Cs2CaGeCl6 (space group Fm-3m) by r²SCAN+rVV10 → volume per atom 30.1 Å³ per atom
La2(N2)(CN2) (space group R-3m, #166) by r²SCAN+rVV10 → volume per atom 16.5 Å³ per atom
BaPb3 (space group Pm-3m) by r2SCAN meta-GGA → volume per atom 33.4 Å³ per atom
RbK2BN2 (space group I4/mmm) by r2SCAN meta-GGA → volume per atom 20.3 Å³ per atom
PtPb2 intermetallic (space group Pa-3, #205) by DFT (PBE) → volume per atom 26.9 Å³ per atom
BaGa6 intermetallic (space group Cmmm, #65) by r2SCAN meta-GGA → volume per atom 21.4 Å³ per atom
NaLiSiS3 (space group Cc, #9) by r2SCAN meta-GGA → volume per atom 21.6 Å³ per atom
cesium lutetium indium fluoride (CsLuInF7) (space group P4mm, #99) by r2SCAN meta-GGA → volume per atom 19.7 Å³ per atom
CaPdBN (space group P4/nmm, #129) by r2SCAN meta-GGA → volume per atom 13.5 Å³ per atom
Cu3VSe4 (space group Pmn21) by r2SCAN meta-GGA → volume per atom 21.3 Å³ per atom
AcSi2H (space group P3m1, #156) by r2SCAN meta-GGA → volume per atom 18.4 Å³ per atom
cubic perovskite CsCaCl3 (space group Pm-3m) by r²SCAN+rVV10 → volume per atom 30.9 Å³ per atom
thallium calcium fluoride (TlCaF3) (space group R-3, #148) by HSE06 hybrid DFT → volume per atom 21.1 Å³ per atom
Na3TbTl4 (space group I-4m2) by r2SCAN meta-GGA → volume per atom 26.2 Å³ per atom
PtIn2 intermetallic (space group Fm-3m, #225) by r²SCAN+rVV10 → volume per atom 21.6 Å³ per atom [expt.: volume 21.37 Å³/atom (diffraction)]
LiSrBi2Br (space group P4/nmm) by DFT (PBEsol) → volume per atom 28.4 Å³ per atom
Cs2CeF6 (space group Fm-3m) by DFT (PBEsol) → volume per atom 23.0 Å³ per atom
lanthanum magnesium oxide (La2MgO4) (space group I4/mmm, #139) by r2SCAN meta-GGA → volume per atom 13.7 Å³ per atom
PTeBr9 (space group Ima2) by r²SCAN+D4 → volume per atom 34.0 Å³ per atom
ZrAuGa intermetallic (space group P-6m2, #187) by r2SCAN meta-GGA → volume per atom 18.5 Å³ per atom
dysprosium titanium oxide (DyTi2O5) (space group Pbam, #55), without spin polarization by r2SCAN meta-GGA → volume per atom 11.5 Å³ per atom
SbTeI (space group R3m) by r²SCAN+rVV10 → volume per atom 36.8 Å³ per atom [expt.: SbTeI (C2/m): volume 34.63 Å³/atom (diffraction)]
Li2MoRuAl4 (space group Cmmm) by r2SCAN meta-GGA → volume per atom 13.9 Å³ per atom
titanium aluminide (space group Cmcm, #63) by r2SCAN meta-GGA → volume per atom 16.3 Å³ per atom
sodium platinum boride (Na5Pt3B) (space group P-62m, #189) by r2SCAN meta-GGA → volume per atom 16.9 Å³ per atom
CsKCl2F2 (space group I4mm, #107) by r2SCAN meta-GGA → volume per atom 25.8 Å³ per atom
Y5Ga3 (space group C2/m) by r2SCAN meta-GGA → volume per atom 26.2 Å³ per atom [expt.: Y5Ga3 (P4/ncc): volume 25.85 Å³/atom (diffraction)]
lithium magnesium fluoride (Li2MgF4) (space group Fd-3m, #227) by r2SCAN meta-GGA → volume per atom 10.0 Å³ per atom
Pd3Hg2S2 (space group R-3m) by r2SCAN meta-GGA → volume per atom 19.4 Å³ per atom
L12 PdPt3 by r2SCAN meta-GGA → volume per atom 15.2 Å³ per atom
yttrium aluminum selenide (YAlSe3) (space group C2/m, #12) by rev-vdW-DF2 → volume per atom 26.8 Å³ per atom
sodium lithium barium antimonide (NaLiBa2Sb2) (space group Pmma, #51) by r²SCAN+rVV10 → volume per atom 33.2 Å³ per atom